Compound & Symmetry & Case & Functional & Remark & Result & experimental value \\
\hline
Pb4STeSe2 & P21/m & - & GFN1-xTB (tight binding) & - & polycrystalline shear modulus in the Voigt-Reuss-Hill approximation 43.44 GPa; Hill-averaged Young's modulus 113.5 GPa; ω_max(Γ) of the simulation cell 268.3 1/cm; energy relative to the composition-weighted average of Pb4SSe3 and Pb4STe3 in their R-3m forms -5.658 meV/atom; Poisson's ratio (Voigt–Reuss–Hill average) 0.307; longitudinal sound velocity v_l (polycrystalline) 4.136 km/s & - \\
Bi5Se8 & F-43m & (001) surface, 17.9 Å film & r²SCAN & - & mean density of states in a window of roughly ±0.2 eV centred on E_F 0.373 states/eV per atom & - \\
RbK3Na2As2 & P3m1 & neutral Na vacancy (site 1 of 2), 32-atom cell & TASK & - & calculated maximum gap around the Fermi energy 1.807 eV; calculated energy gap between occupied and unoccupied states 0.000 eV & - \\
TiHfSi & P4/nmm, tetragonal & - & PET-OMat-S (machine-learned potential) & - & compression modulus 133 GPa & - \\
PtLa3Te2 & - & slab model of the (100) surface, about 9 Å thick (on the ordered crystal's own axes), with S for the outermost Te & GGA-PBEsol & - & vacuum work function 2.79 eV & - \\
Mo2Ti2NbS10 & Cm, monoclinic & two-dimensional crystal, 1 layer & r2SCAN+D3(BJ) & - & vacuum work function 6.18 eV & - \\
NaFeO2 (sodium ferrite) & Pc, monoclinic & - & DD-RSH-CAM & - & calculated maximum gap around the Fermi energy 5.404 eV; calculated energy gap between occupied and unoccupied states 5.404 eV; largest on-site spin moment 4.177 μB & NaFeO2 (β, Pna21): ordered moment = 4.2 μB (for Fe, 290 K) \\
ordered Cd0.5Zn1.5SnO4 & R-3m, rhombohedral & neutral zinc monovacancy, 28-atom cell & r²SCAN & - & M_tot per cell 2 μB; largest on-site spin moment 0.212 μB & - \\
Au2NiSb6 & P-31m, trigonal & neutral antimony self-interstitial, 27-atom cell & GGA-PBEsol & - & mean density of states in a window of roughly ±0.4 eV centred on E_F 0.501 states/eV per atom & - \\
Ti4TaRu3Al2 & P4mm & (110) surface, 8.5 Å film & GGA-PBEsol & - & mean density of states in a window of roughly ±0.2 eV centred on E_F 0.671 states/eV per atom & - \\
Bi2Pb2S3Po2 & P-3m1, trigonal & neutral polonium self-interstitial, 36-atom cell, from the pure elements & rVV10 & - & ΔE_f 2.09 eV & - \\
AuIrTi & - & slab model of the (100) surface, about 13 Å thick (on the ordered crystal's own axes), with Pt for the outermost Au & vdW-DF3-opt1 & doubtful & mean density of states in a window of roughly ±0.2 eV centred on E_F 0.823 states/eV per atom & - \\
2H-niobium diselenide & P6_3/mmc, hexagonal & ruthenium incorporated on the niobium sublattice, 1 in 8 & rVV10 & - & substitution energy 0.78 eV & - \\
spinel manganese dioxide & - & neutral manganese monovacancy, 24-atom cell, O-rich & GGA-PBEsol & not the ground state & ΔE_f 1.74 eV & - \\
Ga3PdCa3Ge2 & P-62m, hexagonal & - & HISS & - & calculated band-gap energy 0.00 eV & - \\
rhombohedral bismuth & - & substitutional germanium, 1 in 32 & SevenNet-l3i5 (machine-learned potential) & - & substitution energy 0.47 eV & - \\
tetragonal silicon disulfide & I-42d, tetragonal & - & WC & - & calculated band-gap energy 2.66 eV & - \\
GaAlBAs3 & Imm2 & (100) surface, 3.8 Å film & LDA & doubtful: it includes the strain energy of another functional's geometry & surface energy per unit area 0.72 J m⁻² & - \\
Gd2O3 & - & (11-20) film, about 7 Å thick & HISS & - & magnetization M 2.80 μB per atom & - \\
Mn4Al3 & - & (001) film, about 10 Å thick ({100} on the underlying cubic axes) & mBEEF & - & vacuum work function 3.68 eV & - \\
Ag5ScY4 (110) surface & P4/mmm, tetragonal & 9.9 Å film & HSEsol & doubtful: it includes the strain energy of another functional's geometry & surface energy per unit area 1.18 J m⁻² & - \\
In2Te (001) surface & C2/m, monoclinic & 12.4 Å film & GGA-PBEsol & doubtful: the cells may differ in a second way, such as a distortion that only some of them made, so their differences needn't come from the stated change & surface energy per unit area 0.07 J m⁻² & - \\
InSmBa3S6 & R-3c, rhombohedral & mercury incorporated on the indium sublattice, 1 in 4 & MACE-MPA-0 (machine-learned potential) & - & substitution energy 1.71 eV & - \\
SrIr2Si2 & I4/mmm & (100) surface, 16.4 Å film & BLYP & - & vacuum work function 3.38 eV & - \\
GaAuZr4N2 (11-20) surface & P-6m2, hexagonal & 8.1 Å film & r²SCAN & - & vacuum work function 3.12 eV & - \\
Cr2CaSe4 & P2/m, monoclinic & neutral selenium monovacancy (3-fold site), 28-atom cell & GGA-PBEsol & - & M_tot per cell 24 μB; largest on-site spin moment 2.979 μB & - \\
Pt2Mg5 (001) surface & C2/c, monoclinic & 3.7 Å film & HISS & - & vacuum work function 2.81 eV & - \\
As2Te3 & P-1 & Bi substituting for As (3-fold site), 1 in 20 & optB88-vdW & - & calculated maximum gap around the Fermi energy 0.480 eV; calculated energy gap between occupied and unoccupied states 0.480 eV & undoped As2Te3 (monoclinic, C2/m): band gap = 1.0 eV (0 K) \\
CrHfN (100) surface & P4/nmm, tetragonal & 6.2 Å film & r²SCAN & doubtful & mean density of states in a window of roughly ±0.2 eV centred on E_F 0.349 states/eV per atom; spin polarization around the Fermi energy -7.43 %; largest on-site spin moment 2.962 μB & - \\
MoIr & P4/mmm & - & GGA-PBEsol & - & E_f -0.31 eV per atom & - \\
SnLaSe (100) surface & I4/mmm, tetragonal & 8.4 Å film & PET-OMAD-S (machine-learned potential) & - & surface energy per unit area 0.73 J m⁻² & - \\
HgO (mercury(II) oxide) & P3_221, trigonal & gallium incorporated on the mercury sublattice, 1 in 12 & r2SCAN+D3(BJ)-ATM & - & calculated maximum gap around the Fermi energy 0.887 eV; calculated energy gap between occupied and unoccupied states 0.000 eV & undoped HgO (Pnma): band gap = 1.9 eV (powder) \\